MACE-MPA-0 (machine-learned potential) gives cubic perovskite Cl$_{3}$CsHg (-1.5% [110] uniaxial strain) a lowest optical-branch frequency at the BZ center (negative for an imaginary mode) of 35.25 1/cm.

DFT-PBE predicts that rutile zinc difluoride (space group P4$_{2}$/mnm, No. 136) has a single-crystal elastic constant C33 of 178.6 GPa, a single-crystal elastic constant C44 of 30.97 GPa, a Hill-averaged Poisson ratio of 0.343, a polycrystalline longitudinal sound velocity of 5.395 km s⁻¹, a polycrystalline shear wave velocity of 2.638 km s⁻¹ and a θ$_{D}$ from the mean sound velocity of 382.2 K. Experimentally, it has a C33 of 192.2 GPa, a C44 of 39.5 GPa, a Poisson's ratio of 0.341 (rutile, 298 K, Hill average of single-crystal constants, ultrasonic pulse), a longitudinal speed of sound of 5.737 km/s (rutile, 298 K, Hill average of single-crystal constants, ultrasonic pulse), a transverse speed of sound of 2.818 km/s (rutile, 298 K, Hill average of single-crystal constants, ultrasonic pulse) and a Debye temperature of 280 K (rutile, powder, effective value, low temperature, Mössbauer and specific heat).

DFT-PBEsol gives PtSi (space group P213) a crystallographic density D$_{x}$ of 12.54 g/cm3, a nearest-neighbor distance averaged over all atoms of 2.452 Å, a unit-cell parameter a of 4.907 Å and a mean distance between the platinum site and the 13 closest atoms of 2.876 Å. Measurements on PtSi (MnP type, Pnma) find a density of 12.394 g/cm³ (X-ray density).

SevenNet-l3i5 (machine-learned potential) gives Ba$_{3}$OSi (space group Pm$\bar{3}$m, No. 221) a formation energy from the elements of -1.17 eV/atom.

DFT-PBE predicts that Cd$_{3}$HgMg$_{2}$Te$_{6}$ (space group Cm, No. 8) ((100) biaxial strain, ε = +3%) has a distance from tellurium to the furthest atom in its first coordination sphere of 2.908 Å and an ε$_{zz}$ (z normal to the (100) plane) of -4.044 %.

GFN1-xTB (tight binding) gives Ge$_{3}$PbSn$_{4}$ (space group Pm, No. 6) a mean atomic volume of 30.4 A^3/atom.

optB86b-vdW predicts that AuHO (space group Aem2, No. 39) ((100) biaxial strain, ε = -1.6%) (remark: doubtful: the gap is so narrow that the bands may be inverted) has a m$_{e}$* of 0.67 m_e.

DFT-PBEsol predicts that AlB2-type VB2 (space group P6/mmm) (-0.8% uniaxial strain along [1-100]) has a calculated energy band gap of 0.00 eV. In the lab, unstrained VB2 (P6/mmm) shows a band gap of 0 eV (a metal, no gap).

DFT-PBE gives Au$_{4}$Li$_{12}$O$_{11}$S (space group Amm2, No. 38) (+1.5% [010] uniaxial strain) a calculated energy band gap of 1.45 eV.

DFT-PBEsol gives ordered W$_{0.75}$Mo$_{0.25}$S$_{0.5}$Te$_{1.5}$ (space group Pm, No. 6) ((001) biaxial strain, ε = +2%) a DOS within ~0.4 eV of E$_{F}$ of 0.340 states/eV per atom.

DFT-PBE predicts that ordered Sn$_{0.25}$Si$_{0.25}$Ge$_{0.5}$ (space group P3m1, No. 156) ((0001) biaxial strain, ε = +3%) has a lowest optical-branch frequency at the BZ center (negative for an imaginary mode) of 51.57 1/cm.

MACE-MPA-0 (machine-learned potential) gives potassium telluride (space group Fm$\bar{3}$m, No. 225) ((110) biaxial strain, ε = +1%) an E$_{strained}$ − E$_{unstrained}$ of 0.779 meV/atom and a ⟨σ$_{∥}$⟩ (tension positive) of 0.266 GPa.

RPBE gives C15 Laves phase BaPd2 (space group Fd-3m) (+2.4% biaxial strain in the (001) plane) (remark: doubtful) a DOS within ~0.2 eV of E$_{F}$ of 0.253 states/eV per atom.

DFT (LDA) gives rubidium trisulfide (space group Cmc2$_{1}$, No. 36) ((100) biaxial strain, ε = -1%) a calculated minimum direct band gap of 1.199 eV.

DFT-PBEsol gives TaZn$_{3}$ (space group Pm$\bar{3}$m, No. 221) a mean atomic volume of 14.5 A^3/atom.

PET-OMAD-S (machine-learned potential) predicts that CaI$_{3}$Na (space group Pnma, No. 62) has a G$_{H}$ of 4.60 GPa, a VRH-averaged elastic modulus E of 11.70 GPa, a Hill-averaged Poisson ratio of 0.271, a polycrystalline longitudinal sound velocity of 1.944 km s⁻¹, a polycrystalline shear wave velocity of 1.090 km s⁻¹ and a θ$_{D}$ from the mean sound velocity of 107.4 K.

PET-OMat-S (machine-learned potential) predicts that Zr2MoHfSi4 (space group Pm) (remark: without LO-TO splitting) has a maximum zone-center phonon frequency (no LO-TO splitting) of 401 1/cm.

DFT-PBE predicts that Fe (space group Fm-3m) has a DOS within ~0.2 eV of E$_{F}$ of 1.581 states/eV per atom, an average band velocity magnitude at E$_{F}$ of 3.673 10⁵ m/s and a spin polarisation near the Fermi level of 14.55 %.

HSE06@PBE predicts that BiSbSeTe2 (space group R3m) (-1.2% uniaxial strain along [0001]) (remark: doubtful: the step to a band edge, which was taken from another method's bands, may not hold here) has a calculated energy band gap of 0.00 eV.

MACE-MPA-0 (machine-learned potential) predicts that manganese orthotellurate (space group R$\bar{3}$, No. 148) (-1% [11$\bar{2}$0] uniaxial strain) has an E$_{strained}$ − E$_{unstrained}$ of 0.549 meV/atom and an axial stress under uniaxial loading (tensile positive) of -1.378 GPa.

DFT-PBEsol gives Li2GeO3 (space group Cmc21) (-0.8% biaxial strain in the (001) plane) a unit-cell parameter a of 9.535 Å, a lattice parameter b of 5.421 Å, a c lattice constant of 4.883 Å, a crystallographic density D$_{x}$ of 3.540 g/cm3, a nearest-neighbor distance averaged over all atoms of 1.804 Å and a minimum distance from Li to its nearest neighbors of 1.917 Å. In experiments on Li2GeO3 (Cmc21), a = 9.634, b = 5.481, c = 4.843 Å (diffraction, on the paper's own axes). In experiments on unstrained Li2GeO3 (Cmc21), the density is 3.5 g/cm³ (single crystal, 293 K, ultrasonic velocity).

DFT-PBE predicts that Ag$_{3}$BiSe$_{3}$ (space group R3c, No. 161) has a calculated energy band gap of 0.63 eV.

DFT-PBE predicts that ordered Mg$_{0.5}$Zn$_{0.5}$O (space group P$\bar{4}$m2, No. 115) has a directionally averaged hole effective mass (harmonic mean) of 0.814 m_e.

DFT-PBEsol predicts that C$_{4}$Si$_{3}$Ti (space group P3m1, No. 156) has a crystallographic density D$_{x}$ of 3.408 g/cm3, a nearest-neighbor distance averaged over all atoms of 1.901 Å, a unit-cell parameter a of 3.135 Å, a c lattice constant of 10.31 Å and a mean distance between the titanium site and the 4 closest atoms of 1.992 Å.